Computed values

Crystal	Space group	Theory	Volume [Å³ per atom]	observed
Fe₂W₂O₉ (iron tungsten oxide)	R-3c	DFT (r2SCAN)	10.8	-
BeSi₂O₅	P-1	r²SCAN+rVV10	12.4	-
MgCoSb2	R-3m	r²SCAN+rVV10	20.9	-
CoSnO₄ (cobalt tin oxide)	P-1	r²SCAN+U+rVV10	10.3	-
Y₅N₄ (yttrium nitride)	I4/m	DFT (r2SCAN)	16.6	-
In3Ge2	P-3m1	DFT (r2SCAN)	26.6	-
CS₂ (carbon disulfide)	P4₂/nmc	vdW-DF-cx	15.0	-
PrZn₃WN₅ (praseodymium zinc tungsten nitride)	P2₁	DFT (r2SCAN)	14.4	-
Heusler Co2TiSn	Fm-3m	DFT (PBEsol)	13.5	volume 13.96 Å³/atom (diffraction)
NaPdZn intermetallic	Amm2	DFT (r2SCAN)	21.4	-
Li₂IrTeSe₅	P2₁/m	r²SCAN+rVV10	23.7	-
Ni4Pd13Sn3	P4/mmm	DFT (PBEsol)	14.4	-
CuSO4	Pnma	r²SCAN+U	11.3	volume 11.30 Å³/atom (diffraction)
SnGeSi2	P-1	DFT (r2SCAN)	24.4	-
InGa₃S₆ (indium gallium sulfide)	P3₁	r²SCAN+rVV10	22.4	-
Mn₂Te₂Se	C2/m	r²SCAN+rVV10	23.9	-
Te₂S	Cm	r²SCAN+rVV10	29.3	-
CuGa₂Si₂N₅	Pna2₁	DFT (r2SCAN)	10.4	-
ZrTi₂C (zirconium titanium carbide)	I4/mmm	DFT (r2SCAN)	15.9	-
YRuGaSb₃ (yttrium ruthenium gallium antimonide)	P4/nmm	r²SCAN+rVV10	21.9	-
GeRu₂O₇	C2/c	r²SCAN+rVV10	10.1	-
Fe₁₂Si₂O₂₁(OH)₂	C2	r²SCAN+U+rVV10	10.6	-
CoInF₇ (cobalt indium fluoride)	Cm	r²SCAN+U+rVV10	13.3	-
VWCr₂ intermetallic	Fm-3m	DFT (r2SCAN)	13.2	-
ScTiMn₃Ge (scandium titanium manganese germanide)	P6₃mc	DFT (PBEsol)	13.3	-
BaB₃C₂N	Pmma	DFT (r2SCAN)	13.2	-
CoGaNbO₆ (cobalt gallium niobium oxide)	C2	r²SCAN+U	12.2	-
BaYZrPdAu	Cmcm	DFT (r2SCAN)	29.1	-
MgSc₂S₄ (magnesium scandium sulfide)	Cmc2₁	DFT (r2SCAN)	19.2	MgSc2S4 (Fd-3m): volume 21.43 Å³/atom (diffraction)
Cu2MnTiO6	P1	r²SCAN+U	11.8	-
GeMoO₅	Ima2	DFT (r2SCAN)	14.1	-
ScHfPt6	Fm-3m	DFT (r2SCAN)	15.9	-